According to r2SCAN meta-GGA, RuScYO<sub>6</sub> in #163 has a net spin moment of 0.22 μB/atom.
At the r2SCAN meta-GGA level, NbSrBa<sub>2</sub>O<sub>6</sub> in #14 shows a net spin moment of 0.10 μB/atom.
According to r²SCAN+U, Li4Cr3Nb2V3O16 in Cm has a net spin moment of 0.00 μB/atom.
At the r2SCAN meta-GGA level, Cu<sub>2</sub>Pd<sub>7</sub>Fe<sub>2</sub> in #12 shows a net spin moment of 0.77 μB/atom.
According to r2SCAN meta-GGA, Al<sub>2</sub>PdTi<sub>3</sub> in #65 has a net spin moment of 0.00 μB/atom.
According to r2SCAN meta-GGA, CoCaN<sub>3</sub> in #12 has a net spin moment of 0.00 μB/atom.
At the r²SCAN+rVV10 level, SnMnSr<sub>2</sub>Se<sub>5</sub> in #36 shows a net spin moment of 0.00 μB/atom.
At the r2SCAN meta-GGA level, PtLaO<sub>3</sub> in #11 shows a net spin moment of 0.20 μB/atom.
At the r²SCAN+U+rVV10 level, RbNiRhCl6 in P312 shows a net spin moment of 0.22 μB/atom.
At the r2SCAN meta-GGA level, Co2NbGa in P63/mmc shows a net spin moment of 0.00 μB/atom. As measured, Co2NbGa (Fm-3m) has a saturation moment per atom of 0.3475 μB.
At the r²SCAN+U level, CaTiVP<sub>3</sub>O<sub>12</sub> in #9 shows a net spin moment of 0.11 μB/atom.
According to r²SCAN+U+rVV10, K2MnInBr6 in P-1 has a net spin moment of 0.00 μB/atom.
At the r2SCAN meta-GGA level, Ga<sub>2</sub>Pt<sub>2</sub>FeMnTi<sub>2</sub> in #115 shows a net spin moment of 0.23 μB/atom.
According to r²SCAN+U, Mn<sub>4</sub>Cu<sub>3</sub>AgO<sub>12</sub> in #204 has a net spin moment of 0.08 μB/atom.
At the r2SCAN meta-GGA level, Pd9Cu2Zn in P4/mmm shows a net spin moment of 0.00 μB/atom.
According to r2SCAN meta-GGA, Th2Fe2Sn2C in C2/m has a net spin moment of 0.00 μB/atom.